MgNi₅ (#65) | DFT (r2SCAN) (remark: without LO-TO splitting) | highest zone-center phonon frequency: 359 cm-1
MgCuAl (#107) | DFT-PBEsol | elastic constant C13: 67.56 GPa | elastic constant C33: 91.85 GPa | elastic constant C44: 39.95 GPa | Drude plasma energy (mean over directions): 7.746 eV | Drude plasma energy (in the basal plane): 7.480 eV | Drude plasma energy (along c): 8.251 eV
AgGaTe₂ (#156), fixed InGaTe₂ cell | r2SCAN+rVV10 | mean distance to the nearest neighbour: 2.629 Å | mean distance from the Ag site to its 4 nearest neighbours: 2.705 Å
Nb₂Al₃ (#43) | hybrid DFT (HSE06) (remark: doubtful: it includes the strain energy of another functional's geometry) | formation energy: -0.39 eV/atom
ZrCoNiSi₂ (#119), [001] axis strained uniaxially by +2% | DFT-PBEsol | lowest optical phonon at the zone centre (negative if imaginary): 174.8 cm⁻¹
Ga₃SnCN₃ (#6) | AM05 | calculated band gap: 0.80 eV
α-As, uniaxially strained by -3% along [11-20], zero transverse strain | r2SCAN+D3(BJ) | density of states within about 0.2 eV of the Fermi level: 0.102 states/eV per atom | energy relative to the unstrained cell: 9.512 meV/atom | uniaxial stress, positive in tension: -4.774 GPa
BaCa₂S₃ (#71) | DD-RSH-CAM | calculated band gap: 3.37 eV
Sr₂Mn₂SnGe (#74) | DFT-PBEsol (remark: not the ground state) | calculated band gap: 0.00 eV
LiK3S2 (P-4m2) | DFT (r2SCAN) | hole mass (harmonic mean over directions): 3.261 m_e
Li₃NbO₄ (#139) | DFT (r2SCAN) | volume: 8.9 Å³/atom; vs experiment: Li3NbO4 (C2/m): volume 9.48 Å³/atom (300 K, diffraction)
Fe₄Ir (#87) | GAM | formation energy: -0.11 eV/atom
Sr₂CN₂F₂ (#164), [1-100] axis strained uniaxially by -0.5% | SevenNet-l3i5 (machine-learned potential) | lowest optical phonon at the zone centre (negative if imaginary): 72.47 cm⁻¹
LaY₃Ni₄ (#8) | DFT (r2SCAN) | density: 6.444 g/cm³ | mean distance to the nearest neighbour: 2.697 Å | lattice constant a: 7.543 Å | lattice constant b: 8.512 Å | lattice constant c: 5.474 Å | β of the conventional cell: 110.1 °
ZrPtNiCu (#47) | PBEsol+DMFT | largest lasting moment of a d shell in the paramagnet: 0.072 μB | largest instantaneous moment of a d shell: 1.029 μB | mass enhancement of the quasiparticles: 1.092
CaNiAu (Imma) | r2SCAN+rVV10 | calculated band gap: 0.00 eV
Na₂LiTlCl₆ (#225) | TASK | calculated band gap: 2.77 eV
TiCo5S6 (P-31m) | DFT-PBEsol | density of states within about 0.4 eV of the Fermi level: 0.833 states/eV per atom | shear modulus (Hill average): 41.96 GPa | Young's modulus (Hill average): 116.7 GPa | highest zone-centre vibration of the computed cell: 400.9 cm⁻¹ | Poisson's ratio (Hill average): 0.390 | longitudinal speed of sound in a polycrystal: 6.255 km/s
Ni₇Al (#139), +1.5% equibiaxial strain in (100) | DFT (r2SCAN) | calculated band gap: 0.00 eV
MgSnTe₂ (#166) | DFT (r2SCAN) | lowest optical phonon at the zone centre (negative if imaginary): 42.25 cm⁻¹
Fe₂Pt₃Ni (#12) | SOGGA11 | volume: 13.9 Å³/atom
ZnMoN₂ (#186), +1% equibiaxial strain in (10-10) | DFT (r2SCAN) | volume: 10.6 Å³/atom
LaCr₂Si₂C (#123) | hybrid DFT (HSE06) | density of states within about 0.4 eV of the Fermi level: 0.346 states/eV per atom
MgTiF₆ (#225) | DFT (LDA) | mean electronic relative permittivity: 2.248 | long-wavelength refractive index (mean over directions): 1.499 | birefringence (extraordinary less ordinary index): 0.000
SrAl₂C₂ (#164) | PET-OMAD-S (machine-learned potential) (remark: without LO-TO splitting) | highest zone-center phonon frequency: 543 cm-1
Co₄Hf₃Ga (#229) | hybrid DFT (HSE06) | net magnetic moment: 0.39 μB/atom
Pb2CdSnSe4 (R-3m) | hybrid DFT (HSE06) | calculated band gap: 0.63 eV
CaCu₄Bi₂ (#166) | optB88-vdW | density of states within about 0.2 eV of the Fermi level: 0.313 states/eV per atom
TiTa3Nb2N6 (R32) | r2SCAN+SOC | formation energy: -1.37 eV/atom
CuGeSbTe (#160), +3.6% shear deformation between [0001] and [11-20] | DFT (LDA) | density of states within about 0.2 eV of the Fermi level: 0.215 states/eV per atom | mean Fermi velocity: 4.945 10⁵ m/s | energy relative to the unstrained cell: 2.480 meV/atom | shear stress: 0.825 GPa
C (Fd-3m), -3% biaxial strain in the (110) plane | DFT-PBEsol | static dielectric constant: 5.8; vs experiment: unstrained C (cubic, Fd-3m): static permittivity 5.7
CuAl₃ (#223) | DFT (r2SCAN) | density: 4.045 g/cm³ | mean distance to the nearest neighbour: 2.529 Å | lattice constant a: 4.913 Å | mean distance from the Cu site to its 12 nearest neighbours: 2.747 Å